First-principles data

formula  symmetry  system  method  remark  result  observed
Al2Ga3InN6  #8  -  GGA-PBE  -  computed maximum bandgap in the neighbourhood of the Fermi energy 1.679 eV; computed E_LUMO − E_HOMO 1.679 eV  -
GaLu3O6  #148  -  r²SCAN  -  computed maximum bandgap in the neighbourhood of the Fermi energy 4.439 eV; computed E_LUMO − E_HOMO 4.439 eV  -
Mo3WO12  #6  -  DFT-LDA  -  computed maximum bandgap in the neighbourhood of the Fermi energy 1.358 eV; computed E_LUMO − E_HOMO 1.358 eV  -
GeSn5N8  F-43m  neutral Ge-on-Sn antisite (4-fold site), 28-atom cell  GGA-PBE  -  computed maximum bandgap in the neighbourhood of the Fermi energy 0.341 eV; computed E_LUMO − E_HOMO 0.341 eV  -
MgZn2Se3  P3m1  neutral Mg interstitial, 24-atom cell  HSE  -  computed maximum bandgap in the neighbourhood of the Fermi energy 1.031 eV; computed E_LUMO − E_HOMO 0.616 eV  -
AlSc3YN5  #160  O on the N site (site 1 of 5), 1/15 substitution  r²SCAN+D3(BJ)  -  computed maximum bandgap in the neighbourhood of the Fermi energy 0.523 eV; computed E_LUMO − E_HOMO 0.000 eV  -
WZ aluminum arsenide  -  neutral missing As atom, 36-site supercell  DFT-LDA  -  computed maximum bandgap in the neighbourhood of the Fermi energy 0.767 eV; computed E_LUMO − E_HOMO 0.000 eV  undoped AlAs (zincblende, F-43m): band gap = 2.13 eV (300 K)
Hf3Mg2O8  #186  In on the Mg site (4-fold site), 1/4 substitution  HSEsol  -  computed maximum bandgap in the neighbourhood of the Fermi energy 3.644 eV; computed E_LUMO − E_HOMO 0.000 eV  -
zinc blende SiGe  -  Al on the Si site, 1/16 substitution  r²SCAN  -  computed maximum bandgap in the neighbourhood of the Fermi energy 0.714 eV; computed E_LUMO − E_HOMO 0.000 eV  Si0.5Ge0.5 (alloy, amorphous): optical gap = 1.43 eV (film, hydrogenated a-Si,Ge:H, about 50 at.% Ge, magnetron sputtered, Tauc plot)
aluminium tantalate  #13  Mo on the Ta site, 1/4 substitution  PBE0@PBE  doubtful  computed maximum bandgap in the neighbourhood of the Fermi energy 2.558 eV  -
magnesium phosphide  #206  As on the P site (site 2 of 2), 1/16 substitution  rSCAN  -  computed maximum bandgap in the neighbourhood of the Fermi energy 1.903 eV; computed E_LUMO − E_HOMO 1.903 eV  undoped Mg3P2 (Ia-3): band gap = 1.6 eV (approximate value)
In2GaN3  P3m1  neutral In interstitial, 36-atom cell  GGA-PBE  doubtful: the moment doesn't fit the electron count, so bands are partly filled on this k-mesh  computed maximum bandgap in the neighbourhood of the Fermi energy 0.206 eV; computed E_LUMO − E_HOMO 0.000 eV  -
molybdenum disulphide  -  neutral missing Mo atom in a sheet, 36-site supercell  HSE  -  computed maximum bandgap in the neighbourhood of the Fermi energy 0.703 eV; computed E_LUMO − E_HOMO 0.699 eV  -
tin carbide  #186  Bi on the Sn site (site 2 of 2), 1/16 substitution  r²SCAN  doubtful: the moment doesn't fit the electron count, so bands are partly filled on this k-mesh  computed maximum bandgap in the neighbourhood of the Fermi energy 0.294 eV; computed E_LUMO − E_HOMO 0.000 eV  -
Ge3Si3N8  #146  O on the N site (next to 3 Ge), 1/16 substitution  DFT-LDA  -  computed maximum bandgap in the neighbourhood of the Fermi energy 2.365 eV; computed E_LUMO − E_HOMO 0.000 eV  -
YScO3  R32  -  GGA-PBEsol  -  computed maximum bandgap in the neighbourhood of the Fermi energy 4.355 eV; computed E_LUMO − E_HOMO 4.355 eV  YScO3 (phase not stated): band gap = 5.8 eV (film, co-sputtered on Ge)
Na5MnO4  Pmn21  N substituting for O (site 1 of 3), 12.5% N  HSE03  doubtful  computed maximum bandgap in the neighbourhood of the Fermi energy 1.625 eV  -
Ca2NF  R-3m  neutral N vacancy, 28-atom cell  GGA-PBE  -  computed maximum bandgap in the neighbourhood of the Fermi energy 0.605 eV; computed E_LUMO − E_HOMO 0.405 eV  -
HfSiC2  #156  P on the C site (next to 1 Hf and 3 Si), 5.56% P doping  SCAN  -  computed maximum bandgap in the neighbourhood of the Fermi energy 1.413 eV; computed E_LUMO − E_HOMO 0.000 eV  -
BiScO3  #161  Hf on the Sc site, 1/6 substitution  LDA+U  -  computed maximum bandgap in the neighbourhood of the Fermi energy 2.881 eV; computed E_LUMO − E_HOMO 0.000 eV  -
InScSi2O7  #5  -  DFT-LDA  -  computed maximum bandgap in the neighbourhood of the Fermi energy 3.544 eV; computed E_LUMO − E_HOMO 3.544 eV  -
Al4Se3S  #8  neutral Al-on-S antisite defect, 32-site supercell  r²SCAN+D3(BJ)  -  computed maximum bandgap in the neighbourhood of the Fermi energy 0.401 eV; computed E_LUMO − E_HOMO 0.292 eV  -
zinc silicate  #122  Au on the Zn site, 1/8 substitution  HSE06@PBE  doubtful  computed maximum bandgap in the neighbourhood of the Fermi energy 1.657 eV  undoped Zn2SiO4 (willemite, R-3): band gap = 5.4 eV
β-Sn3N4  P63/m  -  r²SCANh  -  computed maximum bandgap in the neighbourhood of the Fermi energy 1.238 eV; computed E_LUMO − E_HOMO 1.238 eV  Sn3N4 (Fd-3m): band gap = 1.6 eV (powder, soft X-ray absorption and emission spectroscopy)